Simulation summary

With r²SCAN, we obtain for ZnSrBaAsSb in Pm, #6 a formation energy per atom of -1.1 eV/atom. Calculations on Re2WS5Te in Cm, #8 with SCAN+rVV10 yield an average volume per atom of 19 Å³ per atom. Measurements on unstrained CoSn2 (I4/mcm) find a volume of 18.42 Å³/atom (diffraction). Calculations on cobalt distannide in Fm-3m, #225 (ε_biax = -1% in the (001) plane) with r2SCAN+rVV10+SOC yield an average volume per atom of 19 Å³ per atom. Calculations on ZrMnO3 in R-3, #148 with r²SCAN yield a lowest q = 0 optical phonon frequency ν_opt (minus sign if imaginary) of 144.5 cm-1. Calculations on SnGaAl3Sb2Te in Cm, #8 with HSE06 yield a formation energy per atom of -0.2 eV/atom. With RS-DDH, we obtain for BaLa2SnO6 in R3 a computed direct band gap of 5.773 eV. Calculations on Nb2WTaC4 in Cm with PET-OMat-S (machine-learned potential) yield a formation energy per atom of -0.2 eV/atom. Calculations on NbScSr2O6 in C2/m, #12 (shear strain of +3.6% between the [001] and [010] directions) with r²SCAN yield a lowest q = 0 optical phonon frequency ν_opt (minus sign if imaginary) of 21.76 cm-1, a mean high-frequency relative permittivity of 4.519 and a static refractive index n(0) averaged over directions of 2.126. With PBEsol+D3(BJ), we obtain for Al3InSb3As in R3m, #160 a computed energy gap of 0.0 eV. With r²SCAN, we obtain for Cu4NbMg in F-43m, #216 a formation energy per atom of 0.1 eV/atom. Calculations on CdLuCsBr6 in P312, #149 with PBEsol yield a computed energy gap of 3.4 eV. With PBEsol, we obtain for InSb2Se in P-1, #2 a formation energy per atom of -0.2 eV/atom. Calculations on PbGe9 in I-4m2, #119 with GFN1-xTB (tight binding) (remark: without LO-TO splitting) yield a top zone-centre optical mode of 218 cm-1. Calculations on Ga8PdNi3 in Pm-3m, #221 with MACE-MPA-0 (machine-learned potential) yield a formation energy per atom of -0.3 eV/atom. Calculations on CdPbGeO4 in Pmc21 (+0.8% biaxial strain in the (100) plane) with HSEsol+SOC yield an energy relative to the unstrained structure of 0.857 meV per atom and a ⟨σ∥⟩ (tension positive) of 1.257 GPa. With MACE-MPA-0+D3(BJ) (machine-learned potential), we obtain for HfSe2Br2 in C2/m, #12 a G_VRH of 18.73 GPa, a VRH Young's modulus of 45.62 GPa, a frequency of the highest optical mode at Γ in the computed cell of 281.2 cm-1 and a Hill-averaged Poisson ratio of 0.218.